AlB2-type zirconium diboride by PET-OMAD-S (machine-learned potential) → volume 10 Å³ per atom [observed: volume 10.18 Å³/atom (diffraction)]
C11b Ti2Pd, +1.5% biaxial strain in the (110) plane, other dimensions held by GGA-PBEsol (remark: without LO-TO splitting) → highest zone-center phonon frequency 305 cm⁻¹
monoclinic Li4TeSeS4 (C2/m) by GGA-PBEsol → volume 19 Å³ per atom
orthorhombic TaHfMo2P4 (Amm2) by GGA-PBEsol → density of states within about 0.2 eV of the Fermi level 0.303 states/eV per atom, shear modulus (Hill average) 125.9 GPa, Young's modulus (Hill average) 313.2 GPa, Poisson's ratio (Hill average) 0.244, longitudinal speed of sound in a polycrystal 6.356 km/s, transverse speed of sound in a polycrystal 3.698 km/s